Calculated properties

formula & symmetry & case & method & remark & result & observed \\
\hline
W$_3$B & Cmcm & - & r2SCAN & - & D$_{calc}$ 17.59 g/cm^3; energy above the convex hull of competing phases 77 meV/atom; cohesive energy E$_c$ 7.65 eV atom⁻¹; electronic density of states at the Fermi level N(E$_F$) 0.49 per eV per atom & - \\
hexagonal GaTe & P63/mmc & - & r²SCAN+rVV10 & - & aa component of the lattice thermal conductivity tensor at 300 K (BTE with r2SCAN force constants) 17.92 W m⁻¹ K⁻¹; phonon thermal conductivity along b at 300 K from r²SCAN Boltzmann transport calculations 17.92 W m⁻¹ K⁻¹; lattice thermal conductivity along [001] at 300 K obtained by solving the BTE with r2SCAN force constants 1.79 W m⁻¹ K⁻¹; cutoff MFP giving half of the total lattice thermal conductivity at 300 K by the BTE with the r2SCAN meta-GGA 127.7 nm; isotopically pure average lattice thermal conductivity at 300 K (r2SCAN, BTE) 13.20 W m⁻¹ K⁻¹; four-phonon (4ph) share of scattering among the phonons responsible for heat transport at 300 K from the Peierls–Boltzmann equation in r2SCAN 13.4 % & GaTe (C2/m): thermal conductivity 8 W/(m K) (single crystal, 300 K, laser flash) \\
AlB2-type VB2 & P6/mmm & - & r2SCAN & - & logarithmic average phonon frequency ω$_{log}$ in r2SCAN 43.9 meV; λ⟨ω²⟩ (r2SCAN) 903 meV² & - \\
Er$_2$Ti$_2$O$_5$S$_2$ & I4/mmm & - & r2SCAN & - & formation energy -3.21 eV atom⁻¹ & - \\
Nd(HCO2)(SO4)·H2O & P41 & (102) surface & r²SCAN+rVV10 & - & surface formation energy 0.68 J/m^2 & - \\
YZr$_3$Al$_8$ & P3m1 & - & r2SCAN & - & net magnetic moment μ 0.00 μ_B/atom & - \\
cubic scandia & - & gap: HSE06, wavelength: 589, thickness: 500 & r²SCAN with independent particles and HSE06's gap & - & spread of the absorption onset energy E$_{onset}$ between polarisations 0.00 eV; abs. coeff. (589 nm) 0.00 per μm; theoretical maximum solar cell efficiency for a film 500 nm thick 0.0 %; independent-particle electronic dielectric constant 3.91; Abbe value 40.9 & electronic permittivity 4 (square of refractive index) \\
ScZrTcRu & F$\bar{4}$3m & - & r2SCAN & - & average volume per atom 17.0 Å³/atom & - \\
Mg3Nb2O8 & Cmce & - & r²SCAN, of the electrons alone, at long wavelengths & - & refractive index anisotropy (Δn) 0.017; refr. index 1.846 & - \\
Cd$_3$TeSe$_2$ & P3m1 & - & r²SCAN+rVV10 & - & formation energy -0.64 eV atom⁻¹ & - \\
InSn2S4 & C2/m & - & r²SCAN+rVV10, from the Fermi surface & - & mean plasma energy ħω_p 2.37 eV & - \\
Ca$_3$In$_2$Si$_3$O$_{12}$ & Ia$\bar{3}$d & - & r²SCANh & - & average volume per atom 11.6 Å³/atom & volume 11.74 Å³/atom (diffraction) \\
Cd(H2PO2)2 & C2/c & - & r²SCAN+D4 & - & average volume per atom 11.8 Å³/atom & volume 12.05 Å³/atom (293 K, diffraction) \\
MgZn$_2$P$_2$ & P$\bar{3}$m1 & temperature: 300 & PBEsol & - & κ$_L$ in the highest-conductivity direction (BTE, PBEsol, 300 K) 4.33 W m⁻¹ K⁻¹; average lattice thermal conductivity of the isotopically pure crystal at 300 K (BTE, PBEsol) 3.91 W m⁻¹ K⁻¹; 4ph share of the total scattering rate of heat-carrying phonons in a PBEsol phonon BTE calculation at 300 K 12.0 %; Λ$_{50}$ (PBEsol phonon BTE, 300 K) 18.2 nm; κ$_L$ along a at 300 K (PBEsol, phonon BTE) 4.33 W m⁻¹ K⁻¹; κ$_L$ along b at 300 K (BTE, PBEsol) 4.33 W m⁻¹ K⁻¹ & - \\
ZnIn4P4S & R3m & - & HSE06 with spin-orbit coupling where it matters, at 300 K & - & electron density-of-states effective mass (HSE06) 0.11 m_e & - \\
Ca2Ge & Pnma & - & r²SCAN, without spin-orbit coupling, averaged at 300 K, over all directions & - & average hole effective mass 0.47 m_e & - \\
Cd$_2$TeSe & R3m & - & r²SCAN+rVV10 & - & aa component of the lattice thermal conductivity tensor at 300 K (BTE with r2SCAN force constants) 3.44 W m⁻¹ K⁻¹; phonon thermal conductivity along b at 300 K from r²SCAN Boltzmann transport calculations 3.44 W m⁻¹ K⁻¹; lattice thermal conductivity along [001] at 300 K obtained by solving the BTE with r2SCAN force constants 3.43 W m⁻¹ K⁻¹; cutoff MFP giving half of the total lattice thermal conductivity at 300 K by the BTE with the r2SCAN meta-GGA 85.7 nm; isotopically pure average lattice thermal conductivity at 300 K (r2SCAN, BTE) 3.47 W m⁻¹ K⁻¹; four-phonon (4ph) share of scattering among the phonons responsible for heat transport at 300 K from the Peierls–Boltzmann equation in r2SCAN 31.9 % & - \\
La$_2$InSb$_4$ & P$\bar{4}$m2 & wavelength: 555, thickness: 200 & PBEsol, for the best-conducting or the mean polarisation & above a zero of ε1 at 1.32 eV that is too damped to count & lowest plasmon energy for the most conductive or the average polarisation 13.51 eV & - \\
PZT 50/50 & P4mm & - & r²SCANh & - & formation energy -2.63 eV atom⁻¹ & - \\
rubidium peroxide & Immm & - & r²SCAN+rVV10 & - & calculated bandgap 2.19 eV & - \\
ThSe & Fm-3m & - & r2SCAN & - & formation energy -1.72 eV atom⁻¹ & - \\
LuInO$_3$ & Ibca & - & r²SCANh & - & optical dielectric constant 3.85; lowest Γ-point optical vibrational wavenumber 89 1/cm; highest zone-centre phonon wavenumber with the longitudinal-optical (LO) correction 633 1/cm & - \\
Sr$_2$Ti$_3$O$_8$ & C2/m & - & HSE06, of the electrons alone, at long wavelengths & - & refractive index anisotropy (Δn) 0.245; refr. index 2.002 & - \\
Mg$_5$SeS$_4$ & I4/mmm & - & Boltzmann equation in r²SCAN & - & ratio of largest to smallest principal lattice thermal conductivity at 300 K from the phonon Boltzmann equation at the r²SCAN level 1.46; lowest principal lattice thermal conductivity at 300 K from the phonon Boltzmann equation with r2SCAN force constants 5.80 W m⁻¹ K⁻¹; mean fractional phonon linewidth ⟨Γ/ω⟩ at T = 300 K from r²SCAN 2.1 %; average lattice thermal conductivity at 300 K from the Boltzmann transport equation with r2SCAN 7.59 W m⁻¹ K⁻¹ & - \\